First-principles data

At the B3PW91 level, WZ InP ([11-20], [1-100] shear strain component = +6.75%) shows a calculated band-gap energy of 1.3 eV. As measured, InP (P63mc) has a band gap of 1.42 eV (nanostructure, 300 K, photoluminescence).

According to HSE06@PBE, MgSiO3 ilmenite (under an applied pressure of 2.5 GPa) has a calculated band-gap energy of 8.3 eV. As measured, MgSiO3 (enstatite, Pbca) at ambient pressure has a band gap of 8.8 eV (300 K, normal-incidence specular reflectance).

According to LDA, orthorhombic In3Al3AsSb5 (Pmm2, orthorhombic) has a calculated band-gap energy of 0.2 eV.

According to LDA, NiAs-type CrTe (+2.4% isotropic strain within the (11-20) plane) has a calculated band-gap energy of 0.0 eV. In experiments on unstrained CrTe (B8_1 (NiAs type), P63/mmc), the band gap is 0 eV (metallic, no gap).

According to r2SCAN, monoclinic GeSn2N4 (Pm, monoclinic) has a calculated band-gap energy of 0.9 eV.

At the r2SCAN level, monoclinic ZrTiV2Co4Si4 (Pm, monoclinic) (-2% isotropic strain within the (001) plane) shows a calculated band-gap energy of 0.0 eV.

According to PBEsol, SnO2 (P63/mmc) has a calculated band-gap energy of 1.5 eV. Experimentally, SnO2 (phase not stated) has a band gap of 3.6 eV (bulk, approximate).

According to HSE06@PBE, CsRbZrF6 (P-3m1) (+1.5% uniaxial strain along [1-100]) has a calculated band-gap energy of 9.5 eV.

At the rev-vdW-DF2 level, Ti2Sn2S5Se3 (Pm) (-2.4% uniaxial strain along [100]) shows a calculated band-gap energy of 0.0 eV.

According to PBEsol, rock-salt SrTe (Fm-3m) (-3.6% biaxial strain in the (111) plane, other dimensions held) has a calculated band-gap energy of 1.3 eV. In the lab, unstrained SrTe (Fm-3m) shows a smallest direct gap of 3.6 eV (optical spectroscopy).

At the GW (G0W0 from PBE) level, trigonal Ga4TeSeS2 (P3m1, trigonal) shows a calculated band-gap energy of 1.3 eV.

At the LDA level, Ti2VMoN4 (Cm) (+3.6% biaxial strain in the (010) plane) shows a calculated band-gap energy of 0.0 eV.

At the r2SCAN level, CaZnSi2O6 clinopyroxene ([100], [010] shear strain component = +0.75%) shows a calculated band-gap energy of 5.0 eV.

According to PBEsol, tetragonal LaSc2S4I (P4/mmm, tetragonal) (ε_[100] = -3%, uniaxial) has a calculated band-gap energy of 0.7 eV.

At the PBE0 level, Ba3Sr3Sn2S2 (P-4m2) shows a calculated band-gap energy of 0.9 eV.

According to PBE+D3(BJ), rhombohedral GaAlAsSb (R3m, rhombohedral) (+1% isotropic strain within the (0001) plane) has a calculated band-gap energy of 0.0 eV.

According to PBEsol, Zn4GeSiO8 (I-4) has a calculated band-gap energy of 2.3 eV.

At the r2SCAN level, monoclinic TiV2NbO8 (Pm, monoclinic) ([010], [100] shear strain component = +6.75%) shows a calculated band-gap energy of 0.0 eV.

At the HSEsol level, monoclinic Sn2GeSi5 (Cm, monoclinic) (remark: doubtful: the gap is so narrow that the bands may be crossed or inverted) shows a calculated band-gap energy of 0.1 eV.

At the LDA level, BAlN2 (P3m1) shows a calculated band-gap energy of 3.9 eV.

According to TPSS, a nanosheet of SnPtS4 has a calculated band-gap energy of 1.4 eV.

According to vdW-DF2, Au5Cu3Sn8 (P2/m) (-1% uniaxial strain along [001]) has a calculated band-gap energy of 0.0 eV.

According to PBEsol, orthorhombic SnSi2Ge3 (Imm2, orthorhombic) (under uniaxial strain of +1% in the [001] direction, other dimensions fixed) has a calculated band-gap energy of 0.2 eV.

According to HSE03, Ruddlesden-Popper Ba3Zr2S7 (I4/mmm, tetragonal) has a calculated band-gap energy of 1.1 eV. Experimentally, Ba3Zr2S7 (P42/mnm) has a band gap of 1.28 eV (single crystal, 295 K, photoluminescence peak).